Simulation summary

- cubic intermetallic PtIn2 (Fm-3m, No. 225): PBE (remark: without LO-TO splitting) highest zone-center phonon 129 cm⁻¹
- NbAl (P-6m2): PBEsol formation energy -0.18 eV per atom
- tetragonal barium titanium ruthenium oxide (Ba2TiRuO6) (P4/mmm, No. 123): PBE lattice constant a 4.019 Å, lattice constant c 8.118 Å, density 6.581 g/cm³, mean distance to the nearest neighbour 2.172 Å, shortest distance from Ti to its first shell of neighbours 1.996 Å, longest distance from Ti to its first shell of neighbours 2.009 Å
- tetragonal strontium ruthenium tin oxide (Sr2RuSnO6) (I4/m, No. 87), +4.5% uniaxial strain along [110]: PBE magnetic moment 0.20 μB per atom
- orthorhombic platinum palladium silicide (PtPdSi2) (Pmn21, No. 31), +2.4% biaxial strain in the (100) plane: PBE calculated band gap 0.00 eV
- monoclinic tungsten carbide (W6C5) (C2/m, No. 12): SCAN density of states within about 0.4 eV of the Fermi level 0.317 states/eV per atom
- orthorhombic vanadium molybdenum silicide (VMo2Si6) (Fmmm, No. 69): WC calculated band gap 0.00 eV
- monoclinic CrMnP2S6 (C2, No. 5): rev-vdW-DF2 magnetic moment 0.70 μB per atom
- α-cristobalite silicon(IV) oxide (P41212, No. 92): PBE elastic constant C44 71.82 GPa, longitudinal speed of sound in a polycrystal 5.704 km/s, transverse speed of sound in a polycrystal 4.350 km/s, elastic Debye temperature 558.6 K; vs experiment: C44 = 67.2 GPa (single crystal, Brillouin scattering), Debye temperature = 475 K (cristobalite, low-temperature limit); SiO2 (amorphous): longitudinal speed of sound = 5.95 km/s; SiO2 (amorphous, fused quartz): transverse speed of sound = 3764 m/s
- hexagonal close-packed yttrium, -1.2% biaxial strain in the (0001) plane: PBEsol calculated band gap 0.00 eV; vs experiment: unstrained Y (α, P63/mmc): band gap = 0 eV (a metal, no gap)
- tetragonal potassium bismuth oxide (KBiO2) (P4mm, No. 99): LDA lowest optical phonon at the zone centre (negative if imaginary) 152.1 cm⁻¹
- orthorhombic ordered Cd0.8Hg0.2S (Imm2, No. 44), +1% biaxial strain in the (001) plane: Stillinger-Weber (force field) volume 25.2 Å³ per atom
- spinel manganese orthotitanate (Fd-3m, No. 227): PBEsol (remark: not the ground state) largest spin moment on one atom 4.345 μB; vs experiment: Mn2TiO4 (α, P4122): ordered moment = 4.9 μB (for Mn, Mn I site, neutron diffraction)
- L10 AuAg (P4/mmm, No. 123), +1% biaxial strain in the (100) plane, other dimensions held: PBEsol calculated band gap 0.00 eV
- tetragonal intermetallic TiTa4Ru5 (P4/mmm, No. 123): PBEsol volume 15.2 Å³ per atom
- orthorhombic ZrP2S6 (Fdd2, No. 43), -1.2% biaxial strain in the (100) plane: PBEsol volume 27.2 Å³ per atom
- monoclinic ordered In0.25Ga0.75N (Pm, No. 6): HSE06@PBE calculated smallest direct gap 2.134 eV; vs experiment: In0.25Ga0.75N (alloy, wurtzite, P63mc): band gap = 2.71 eV (film, spectroscopic ellipsometry)
- trigonal WSSe (P3m1, No. 156), +0.8% biaxial strain in the (0001) plane: HSE06@PBE calculated band gap 1.08 eV; vs experiment: WSSe (P3m1): optical gap = 1.9 eV (film, 1 layer, 0 K, photoluminescence)
- BaSrTi2O6 (P4mm): HSE06 calculated smallest direct gap 3.846 eV; vs experiment: BaSrTi2O6 (alloy, Pm-3m): smallest direct gap = 3.96 eV (film, optical transmittance)
- monoclinic ordered In0.25Ga0.75P (Cm, No. 8): PBEsol mean distance from the P site to its 4 nearest neighbours 2.405 Å
- monoclinic platinum palladium nickel germanide (PtPdNi2Ge4) (Pm, No. 6), +1% biaxial strain in the (001) plane: PET-OMat-S (machine-learned potential) energy relative to the unstrained cell 1.575 meV/atom, mean in-plane stress, positive in tension 1.609 GPa
- cubic molybdenum indium sulfide (Mo4InS8) (F-43m, No. 216): PBEsol formation energy -0.84 eV per atom
- γ'-molybdenum monocarbide (P63/mmc, No. 194), on the lattice of MoN: LDA density of states within about 0.2 eV of the Fermi level 0.330 states/eV per atom
- normal spinel magnesium gallium oxide, +2% biaxial strain in the (001) plane, other dimensions held: PBE mean distance to the nearest neighbour 2.027 Å, shortest distance from Ga to its first shell of neighbours 2.033 Å, longest distance from Ga to its first shell of neighbours 2.058 Å
- hexagonal-diamond Ge (P63/mmc), +1.2% shear strain between [11-20] and [0001]: PBEsol (remark: without LO-TO splitting) highest zone-center phonon 288 cm⁻¹; vs experiment: unstrained Ge (4-layer polytype, P63/mmc): highest zone-centre phonon = 299 cm⁻¹ (powder, Raman)
- Cu3GaN (Pm-3m): r²SCAN density of states within about 0.2 eV of the Fermi level 0.362 states/eV per atom
- NbW2Mo (P2/m), +2% biaxial strain in the (001) plane: PBEsol density of states within about 0.2 eV of the Fermi level 0.431 states/eV per atom, mean Fermi velocity 7.569 10⁵ m/s, energy relative to the unstrained cell 16.84 meV/atom, mean in-plane stress, positive in tension 8.474 GPa
- tetragonal aurous chloride (AuCl) (I41/amd, No. 141): MACE-MPA-0 (machine-learned potential) (remark: without LO-TO splitting) highest zone-center phonon 339 cm⁻¹
- ScB2N3 (P63/mmc): r2SCAN+rVV10 density of states within about 0.4 eV of the Fermi level 0.210 states/eV per atom
- tetragonal rubidium copper manganese sulfide (RbCuMnS2) (I-4m2, No. 119), -4.5% biaxial strain in the (001) plane, other dimensions held: PBE largest spin moment on one atom 4.051 μB, energy relative to the unstrained cell 31.15 meV/atom, mean in-plane stress, positive in tension -5.415 GPa
- tetragonal sodium lanthanum titanate (NaLaTi2O6) (P4/mmm, No. 123): SevenNet-0 (machine-learned potential) elastic constant C44 72.62 GPa, Poisson's ratio (Hill average) 0.292, longitudinal speed of sound in a polycrystal 7.614 km/s, transverse speed of sound in a polycrystal 4.126 km/s, elastic Debye temperature 599.2 K
- tellurium-I, -2.25% biaxial strain in the (0001) plane, other dimensions held: vdW-DF2 (remark: doubtful: it relaxed to a cell whose proportions differ from the given one's by over 8%) lowest optical phonon at the zone centre (negative if imaginary) 68.30 cm⁻¹